DFT results

Formula  Symmetry  System  Functional  Result  experimental value
lead orthovanadate (Pb₃V₂O₈)  C2/c  -  r2SCAN+rVV10  mean atomic volume 14.9 Å3/atom  Pb3V2O8 (R-3m): volume 16.27 Å³/atom (diffraction)
Na2SiO3  Cmc21  -  HSE06 hybrid DFT  computed smallest valence-to-conduction band separation at the same k-point 6.12 eV  -
ReCo₂Al₃Ge₂  P1̄  -  r2SCAN meta-GGA  mean atomic volume 13.8 Å3/atom  -
AuPb₂  Pa3̄  -  r2SCAN meta-GGA  total magnetic moment per atom 0.00 Bohr magnetons per atom  -
LiAcSb₂S  P4/nmm  -  r2SCAN+rVV10  formation energy with respect to competing phases 44 meV/atom  -
Ba2GeS4  Pnma  -  r2SCAN+rVV10  formation energy per atom -1.72 eV/atom  -
barium hexafluorostannate (BaSnF₆)  R3̄  -  r2SCAN+rVV10  mean atomic volume 14.2 Å3/atom  -
CuAlSeS  Pmm2  -  HSE06 hybrid DFT  total magnetic moment per atom 0.00 Bohr magnetons per atom  -
Sr3Ca  Pm-3m  -  GGA-PBEsol  total magnetic moment per atom 0.00 Bohr magnetons per atom  -
Li3CuS2  P-4m2  temperature: 300, doping: 19  a constant relaxation time in r2SCAN  thermoelectric power from the band structure alone for 10¹⁹ electrons/cm³ at 300 K -231 μV/K; thermoelectric power from the band structure alone for 10¹⁹ holes/cm³ at 300 K 413 μV/K  -
AgI₃O₈  I4̄  -  r2SCAN+rVV10  total magnetic moment per atom 0.00 Bohr magnetons per atom  -
simple cubic bismuth  -  NSP calculation  r2SCAN+rVV10  mean atomic volume 33.8 Å3/atom  Bi (R-3m): volume 35.07 Å³/atom (78 K, diffraction)
ZrTi₂Tc₂  I4/mmm  -  anisotropic Eliashberg theory in r2SCAN  r2SCAN superconducting critical temperature from the anisotropic Eliashberg equations 2.9 K  -
CaMoO3  Imma  -  GGA-PBEsol  total magnetic moment per atom 0.00 Bohr magnetons per atom  -
(NH₄)₃Si₄H₈Cl₃  P2  -  HSE06 hybrid DFT  computed E_g 3.86 eV  -
Ba₂CaNb₃O₉  P3̄m1  -  r2SCAN meta-GGA  computed E_g 0.00 eV  -
Pd2Cu3Zn4In  R-3m  -  r2SCAN meta-GGA  mean atomic volume 14.0 Å3/atom  -
Li₁₅Cu₈Si₈  R3m  -  r2SCAN meta-GGA  total magnetic moment per atom 0.00 Bohr magnetons per atom  -
RbAg₃TeSe  C2/m  -  r2SCAN+rVV10  computed E_g 0.34 eV  -
Pb₄OSe₃  P4/nmm  -  r2SCAN+rVV10  m*_DOS,e 0.97 m₀; minimum directional electron effective mass 0.19 m₀; m*_e along the heaviest axis 9.44 m₀; interband spacing to the next-higher band at the electron band edge 0.01 eV; hole DOS mass 0.80 m₀; effective hole mass m_h* along the direction of smallest mass 0.13 m₀  -
Ac₂PdPt  Amm2  -  isotropic Eliashberg theory in PBEsol  superconducting T_c within the isotropic approximation to Eliashberg theory 0.0 K  -
Ac₃PdPt₂Sn₃  P6̄2m  -  PBEsol with the coupling to phonons  Sommerfeld coefficient 8.22 mJ/(mol K²)  -
sodium orthotantalate (Na₃TaO₄)  P2/c  -  r2SCAN meta-GGA  bulk modulus B 79 GPa  -
TlSbS2  P4122  -  a calculation of effective masses (r2SCAN on HSE06's structure, without spin-orbit coupling)  ⟨m_h*⟩ 0.80 m₀; m*_DOS,e 0.38 m₀; minimum directional electron effective mass 0.15 m₀; m*_e along the heaviest axis 0.63 m₀; interband spacing to the next-higher band at the electron band edge 0.68 eV; hole DOS mass 0.83 m₀  -
VIrSn₄  I4/mcm  -  GGA-PBEsol  largest atom-resolved magnetic moment 2.34 μ_B; net magnetization 0.27 T; absolute value of the spin polarization at E_F 20 %; energy change from FM to the most stable non-FM ordering 22 meV per magnetic atom  -
Ba₄Ti₃Si₃O₁₆  Cm  -  r2SCAN meta-GGA  formation energy per atom -3.29 eV/atom  -
Bi3IBr  C2/m  -  HSE06 hybrid DFT  computed smallest valence-to-conduction band separation at the same k-point 0.95 eV  -
Zr₆TcAs₂  P6̄2m  -  r2SCAN meta-GGA  ρ(300 K) for 8 nm × 8 nm wire from r2SCAN 78.7 uOhm cm  -
RbPtAs  P2₁3  -  r2SCAN meta-GGA  intrinsic resistivity at 300 K 46.3 uOhm cm  -
Pt₂GaAl₂  P3̄m1  -  GGA-PBE  total magnetic moment per atom 0.00 Bohr magnetons per atom  -
K₂CuP  Cmcm  temperature: 600, doping: 21  a constant relaxation time in r2SCAN with spin-orbit coupling  CRTA Seebeck coefficient α at an n-type doping level of 10²¹ cm⁻³ and 600 K -56 μV/K; p-type Seebeck coefficient S (CRTA, p = 10²¹ cm⁻³, T = 600 K) 185 μV/K  -
Ag₃TaTe₄  P4̄3m  temperature: 300, bands: hse06, carriers: electrons, doping: 19  phonons at Γ and the response to a field (r2SCAN)  relative permittivity ε_r (static, AMSET input) 6.9; effective polar-mode energy E_po 13 meV  -